Calculated properties

## Mo1 O8 Pb2 W1 in I-4, in the unit cell of Ba2MoWO8
TPSS results
theoretical smallest direct gap: 3.549 eV

## Cs2 I1 N3 in P4/mbm, in the unit cell of Cs2N3Br
DFT (PBEsol) results
hole mass (harmonic mean over directions): 1.081 m_e
shear modulus (Hill average): 10.96 GPa
Young's modulus (Hill average): 28.46 GPa
elastic constant C11: 39.61 GPa
elastic constant C12: 15.55 GPa

## Ag1 La1 Zn2 in Fm-3m
PBEsol+SOC results
density of states within about 0.2 eV of the Fermi level: 0.389 states/eV per atom
mean Fermi velocity: 4.659 10⁵ m/s
shear modulus (Hill average): 18.05 GPa
Young's modulus (Hill average): 50.08 GPa
elastic constant C11: 100.9 GPa
elastic constant C12: 61.06 GPa

## Mn2IrCo2CuAl2 in Fmm2
DFT (r2SCAN) results
density of states within about 0.4 eV of the Fermi level: 0.343 states/eV per atom
spin polarisation near the Fermi level: 26.99 %
largest spin moment on one atom: 3.427 μB

## Sc2FeIr in P4/mmm
DFT (PBEsol) results
elastic constant C12: 96.02 GPa
elastic constant C13: 103.7 GPa
elastic constant C33: 253.0 GPa
elastic constant C44: 72.53 GPa
largest spin moment on one atom: 0.732 μB
Poisson's ratio (Hill average): 0.294

## chalcopyrite ZnSnP2, biaxially strained by +1% in the (110) plane
SG4 results
volume: 22 Å³/atom

## Pt2 S2 Se4 Ti1 in P-3m1, biaxially strained by -1% in the (0001) plane
r2SCAN+D3(BJ) results
density of states within about 0.2 eV of the Fermi level: 0.220 states/eV per atom
energy relative to the unstrained cell: 2.067 meV/atom
mean in-plane stress, positive in tension: -1.588 GPa

## At2 Ca1 in P-3m1
HSE06+BSE results
refractive index at 589 nm with excitons: 2.369

## Co1 Cs2 F5 in P4/mmm
r2SCAN+rVV10 results
density of states within about 0.4 eV of the Fermi level: 0.354 states/eV per atom
largest spin moment on one atom: 3.142 μB

## Co2 Sn1 in P6_3/mmc
DFT (r2SCAN) results
density: 9.520 g/cm³
mean distance to the nearest neighbour: 2.514 Å
lattice constant a: 4.310 Å
lattice constant c: 5.129 Å
mean distance from the Sn site to its 11 nearest neighbours: 2.672 Å
measured: a = 4.109, c = 5.18 Å (diffraction)

## Ba1 Ge3 Te4 in Pm
hybrid DFT (HSE06) results
theoretical band gap: 0.8 eV

## Lu1 Se4 Ta1 in P2/c
PBE0 results
onset of strong absorption (10 per μm): 2.407 eV
reflectance at 589 nm: 33.36 %
refractive index at 589 nm: 3.734
extinction coefficient at 589 nm: 0.045
refractive index at 193 nm: 2.434
extinction coefficient at 193 nm: 2.035

## Rh1 Sn1 in Pm-3m
MS2 results
volume: 17 Å³/atom
measured: Rh1 Sn1 (P213): volume = 16.92 Å³/atom (diffraction)

## Fe1 Rb2 Se2 in Ibam
HISS results
remark: doubtful: it relaxed to a cell whose proportions differ from the given one's by over 8%
volume: 33 Å³/atom

## Cs1 I2 O6 Rb1 in Pm
mBJ results
theoretical band gap: 4.0 eV

## Ba4 Co4 Ge3 Si1 in I4mm, biaxially strained by +0.5% in the (001) plane
PET-OMAD-S (machine-learned potential) results
volume: 26 Å³/atom

## NaAgI6 in P-1, -0.75% biaxial strain in the (001) plane
AM05 results
remark: doubtful: it relaxed to a cell whose proportions differ from the given one's by over 8%
volume: 41 Å³/atom

## C20H10Br8O4 in P-1
DFT (LDA) results
hole mass (harmonic mean over directions): 2.009 m_e

## Gd1 Sc1 Si1 in I4/mmm
optPBE-vdW results
remark: doubtful: it includes the strain energy of another functional's geometry
energy of formation: -0.7 eV/atom

## Ca1 Ge2 Te3 in Immm
DFT (r2SCAN) results
density: 5.436 g/cm³
mean distance to the nearest neighbour: 3.010 Å
lattice constant a: 4.326 Å
lattice constant b: 6.109 Å
lattice constant c: 13.13 Å
mean distance from the Ge site to its 6 nearest neighbours: 3.039 Å

## Y4Ta2O11 in P-1
hybrid DFT (HSE06) results
theoretical smallest direct gap: 5.490 eV

## C6H6Ga2F2O4 in P-1
r2SCAN+D3(BJ) results
remark: doubtful
hole mass (harmonic mean over directions): 1.895 m_e

## SrCaS2O8 in R-3
DFT (PBEsol) results
mean electron mass: 0.49 m_e

## Mo1 O2 in Pa-3
DFT (PBEsol) results
bulk modulus: 266 GPa